Calculated properties

ordered GaTe0.5Se0.5 (P-6m2) / PBE+D3(BJ) / lattice parameter a: 3.937 Å / c: 16.21 Å / mass per unit volume: 5.279 g/cm3 / average distance from each atom to its closest neighbor: 2.511 Å / shortest Te–neighbor distance in the first coordination shell: 2.638 Å / maximum distance from Te to its first-shell neighbors: 2.638 Å
TaPbS3Te (P3m1), under 0.5 GPa pressure / r2SCAN+D3(BJ) / lattice parameter a: 3.435 Å / c: 14.20 Å / mass per unit volume: 7.001 g/cm3 / average distance from each atom to its closest neighbor: 2.683 Å / average distance from the Pb site to its 3 nearest neighbors: 2.617 Å
GeSb2S2Te2 (R3m), under 2 GPa pressure / rev-vdW-DF2 / lattice parameter a: 4.023 Å / c: 37.62 Å / mass per unit volume: 6.003 g/cm3 / average distance from each atom to its closest neighbor: 2.794 Å / shortest S–neighbor distance in the first coordination shell: 2.576 Å / maximum distance from S to its first-shell neighbors: 2.685 Å
V9Fe3Ga4 (Pm) / DFT (PBE) / lattice parameter a: 4.695 Å / b lattice parameter: 4.673 Å / c: 9.420 Å / lattice angle β of the conventional cell: 90.30 deg
TiNbCN (Cm), -0.75% equibiaxial strain in (001) / r2SCAN meta-GGA / lattice parameter a: 13.40 Å / b lattice parameter: 3.060 Å / c: 6.217 Å / mass per unit volume: 6.699 g/cm3 / average distance from each atom to its closest neighbor: 2.143 Å / shortest Ti–neighbor distance in the first coordination shell: 2.103 Å
ordered SnTe1.5S0.5 (Cm), -3% equibiaxial strain in (010) / r2SCAN+D3(BJ) / lattice parameter a: 25.98 Å / b lattice parameter: 4.101 Å / c: 6.747 Å / mass per unit volume: 6.217 g/cm3 / average distance from each atom to its closest neighbor: 2.766 Å / shortest Te–neighbor distance in the first coordination shell: 2.861 Å
ordered W0.25Mo0.75O3 (Pm), [100] axis strained uniaxially by +1.2% / rev-vdW-DF2 / lattice parameter a: 3.915 Å / b lattice parameter: 3.714 Å / c: 14.09 Å / mass per unit volume: 5.380 g/cm3 / average distance from each atom to its closest neighbor: 1.777 Å / shortest W–neighbor distance in the first coordination shell: 1.712 Å
EuMg2Bi2 (P-3m1), +0.8% biaxial strain in the (0001) plane / DFT (PBEsol) / lattice parameter a: 4.804 Å / c: 7.598 Å / mass per unit volume: 6.764 g/cm3 / average distance from each atom to its closest neighbor: 3.012 Å / shortest Bi–neighbor distance in the first coordination shell: 2.934 Å / maximum distance from Bi to its first-shell neighbors: 3.327 Å [experiment: unstrained EuMg2Bi2 (P-3m1): a = 4.772, c = 7.837 Å (173 K, diffraction)]
Cd3SeTe2 (P3m1) / DFT (PBEsol) / lattice parameter a: 4.484 Å / c: 10.97 Å / mass per unit volume: 5.835 g/cm3 / average distance from each atom to its closest neighbor: 2.714 Å
wurtzite cadmium monoxide, +1% equibiaxial strain in (11-20) / DFT (PBEsol) / lattice parameter a: 3.652 Å / c: 5.744 Å / mass per unit volume: 6.507 g/cm3 / average distance from each atom to its closest neighbor: 2.194 Å / shortest Cd–neighbor distance in the first coordination shell: 2.194 Å / maximum distance from Cd to its first-shell neighbors: 2.216 Å [experiment: unstrained CdO (Fm-3m): density = 8.15 g/cm³ (293 K, crystalline)]
marcasite ferrous disulfide, [001] axis strained uniaxially by -1.6% / DFT-LDA / lattice parameter a: 4.377 Å / b lattice parameter: 5.316 Å / c: 3.274 Å / mass per unit volume: 5.231 g/cm3 / average distance from each atom to its closest neighbor: 2.182 Å / shortest Fe–neighbor distance in the first coordination shell: 2.182 Å [experiment: FeS2 (marcasite, Pnnm): a = 4.447, b = 5.429, c = 3.385 Å (single crystal, 160 K, Pnnm setting, single-crystal X-ray diffraction, on the paper's own axes); unstrained FeS2 (marcasite, Pnnm): density = 4.9 g/cm³ (mineral specific gravity)]
Si5C3Ge2 (R3m), -0.5% equibiaxial strain in (0001) / DFT (PBEsol) / lattice parameter a: 3.226 Å / c: 44.64 Å / mass per unit volume: 3.984 g/cm3 / average distance from each atom to its closest neighbor: 1.989 Å / shortest Ge–neighbor distance in the first coordination shell: 2.306 Å / maximum distance from Ge to its first-shell neighbors: 2.403 Å